Computed values

With r2SCAN meta-GGA, we obtain for tetragonal Mn2BaAs2 [I4/mmm, No. 139] a B0 of 50 GPa.

With r2SCAN meta-GGA, we obtain for hexagonal Ta5Ti2B4N5 [P-6m2, No. 187] a B0 of 322 GPa.

With r2SCAN+rVV10, we obtain for monoclinic BaN3Cl [P21/m, No. 11] a B0 of 42 GPa.

Calculations on hexagonal InV2N [P63/mmc, No. 194] with r2SCAN meta-GGA yield a B0 of 134 GPa.

Calculations on rhombohedral HgTl2Sb2Te5 [R3m, No. 160] with r2SCAN+rVV10 yield a B0 of 35 GPa.

With r2SCAN meta-GGA, we obtain for double perovskite ReMnCa2O6 a B0 of 130 GPa.

With r2SCAN meta-GGA, we obtain for L12 Al3Gd a B0 of 80 GPa.

Calculations on NaGaO2 [R-3m] with r2SCAN meta-GGA yield a B0 of 137 GPa.

With r2SCAN meta-GGA, we obtain for hexagonal Pb2InPt2 [P63/mmc, No. 194] a B0 of 94 GPa.

Calculations on ThScAl [I4/mmm] with r2SCAN meta-GGA yield a B0 of 66 GPa.

Calculations on rhombohedral Mg8O9H2 [R-3m, No. 166] with r2SCAN+rVV10 yield a B0 of 125 GPa.

With r2SCAN meta-GGA, we obtain for tetragonal InZr2H [I4/mcm, No. 140] a B0 of 114 GPa.

With r2SCAN+rVV10, we obtain for tetragonal Bi3YbSrLi5 [I4mm, No. 107] a B0 of 34 GPa.

With GGA-PBE, we obtain for Be5B7 [P-43m] a B0 of 200 GPa.

Calculations on TaIr3 [P63/mmc] with GGA-PBE yield a B0 of 326 GPa.

Calculations on trigonal Pd2TlSe3 [P-3m1, No. 164] with r2SCAN+rVV10 yield a B0 of 39 GPa.

With r2SCAN+rVV10, we obtain for monoclinic PbBa8Ge3 [Pm, No. 6] a B0 of 24 GPa.

With r2SCAN meta-GGA, we obtain for hexagonal HgKP [P63/mmc, No. 194] a B0 of 34 GPa.

Calculations on orthorhombic PtMgGe [Pnma, No. 62] (spin polarisation off) with r2SCAN meta-GGA yield a B0 of 116 GPa.

Calculations on orthorhombic ZnSr2O2I2 [Cmce, No. 64] with r2SCAN+rVV10 yield a B0 of 31 GPa.

With r2SCAN meta-GGA, we obtain for orthorhombic NiCe2N3 [Immm, No. 71] a B0 of 195 GPa.

With r2SCAN meta-GGA, we obtain for monoclinic ZnNaH3 [C2/c, No. 15] a B0 of 23 GPa.

With r2SCAN meta-GGA, we obtain for rhombohedral ThB2C [R-3m, No. 166] a B0 of 185 GPa.

Calculations on tetragonal ZnLaPO [P4/nmm, No. 129] with r2SCAN meta-GGA yield a B0 of 80 GPa.

Calculations on Ni2PtO6 [P-31m] with r2SCAN+rVV10 yield a B0 of 87 GPa.

Calculations on cubic Zn2IrRu [Fm-3m, No. 225] with r2SCAN meta-GGA yield a B0 of 211 GPa.

With r2SCAN+U, we obtain for rhombohedral Rh2CoGeO6 [R3, No. 146] a B0 of 223 GPa.

With r2SCAN meta-GGA, we obtain for tetragonal InNi2Ce2 [P4/mbm, No. 127] a B0 of 91 GPa.

Calculations on trigonal Sn2AuPd [P-3m1, No. 164] with r2SCAN meta-GGA yield a B0 of 103 GPa.

With r2SCAN meta-GGA, we obtain for Lu2Ru3Zn3 [R-3m] a B0 of 128 GPa.

With r2SCAN meta-GGA, we obtain for tetragonal Fe2EuAs2 [I4/mmm, No. 139] a B0 of 62 GPa. Experimentally, it has a bulk modulus of 39.3 GPa (tetragonal, powder, 300 K, high-pressure XRD).

With r2SCAN meta-GGA, we obtain for cubic La7As2Se6 [Fm-3m, No. 225] a B0 of 61 GPa.